DFT results

LiAlC [F-43m]
functional: r²SCAN
remark: doubtful: two programs disagree under PBEsol
formation energy: -0.26 eV atom⁻¹

RuAlO4 [P21/c]
functional: CHGNet 0.3.0 (machine-learned potential)
bulk elastic modulus: 178 GPa

Pd2PtHf [P4/mmm, no. 123]
functional: GGA-PBEsol
Debye temperature (elastic): 348.0 K

Mg3ZnO4 [Pm-3m]
functional: HSE
remark: doubtful: it includes the strain energy of another functional's geometry
formation energy: -2.50 eV atom⁻¹

Hf2TiPt9 [P-3m1], -0.75% biaxial strain in the (0001) plane
functional: PET-OMAD-S (machine-learned potential)
average volume per atom: 15.3 Å³ per atom

Mo2WTaN4 [Amm2, no. 38]
functional: WC
density of states within about 0.2 eV of the Fermi energy: 0.428 states/eV per atom

InAu5 [R32, no. 155]
functional: r2SCAN+SOC
density of states within about 0.2 eV of the Fermi energy: 0.297 states/eV per atom

Ga2Zr3Sc [P-4m2, no. 115]
functional: GGA-PBEsol
average volume per atom: 20.0 Å³ per atom

NiMgP [P4/nmm, no. 129]
functional: GGA-PBEsol
average volume per atom: 13.9 Å³ per atom

GaAg [R-3m, no. 166]
functional: r²SCAN
ρ0λ within the basal plane: 6.528 10⁻¹⁶ Ω m²
bulk resistivity × MFP, c direction: 11.00 10⁻¹⁶ Ω m²

γ-InSe [R3m]
functional: HSE06+D3(BJ)
calculated direct gap Eg,dir: 1.151 eV
measured: smallest direct gap 1.35 eV (rhombohedral)

TiMoSb [I4mm]
functional: MACE-MPA-0 (machine-learned potential)
lowest zone-center optical phonon frequency (negative if imaginary): 118.1 1/cm

VTaGe2Si2 [Amm2, no. 38]
functional: PET-MAD-S 1.6 (machine-learned potential)
bulk elastic modulus: 152 GPa

GaSe [C2/m], on the lattice of GaTe
functional: HSEsol
calculated energy gap: 1.31 eV
measured: unstrained GaSe (P-6m2): band gap 1.94 eV (band-edge photoluminescence peak)

MgBa2Te2F2 [P-4m2, no. 115]
functional: WC
calculated energy gap: 2.26 eV

ordered In0.25Ga0.75P0.5As0.5 [P-4m2, no. 115]
functional: PET-OMAD-S (machine-learned potential)
bulk elastic modulus: 67 GPa

Mg2BeHgZn2Te4S2 [P1]
functional: PET-OMAD-S (machine-learned potential)
bulk elastic modulus: 49 GPa

RuPtP [F-43m]
functional: SevenNet-l3i5 (machine-learned potential)
average volume per atom: 15.1 Å³ per atom

PH4Br [P4/nmm, no. 129]
functional: r2SCAN+D3(BJ)
lowest zone-center optical phonon frequency (negative if imaginary): 62.58 1/cm

InMoTiC [P-6m2, no. 187]
functional: HSE
density of states within about 0.2 eV of the Fermi energy: 0.337 states/eV per atom

HfSe2IBr [C2, no. 5]
functional: HSE06+D3(BJ)
formation energy: -1.24 eV atom⁻¹

Ga2B4N3P3 [C222, no. 21]
functional: PET-OMAD-S (machine-learned potential)
bulk elastic modulus: 183 GPa

ordered Sn0.25Ge0.75S2 [P-4, no. 81]
functional: GGA-PBEsol
low-frequency dielectric constant: 9.5

TaV [P4/nmm, no. 129]
functional: r²SCAN
density: 12.23 g cm⁻³
average distance from each atom to its closest neighbor: 2.676 Å
lattice parameter a: 3.136 Å
unit-cell edge length c: 6.404 Å
average of the 14 shortest interatomic distances from the Ta site: 2.953 Å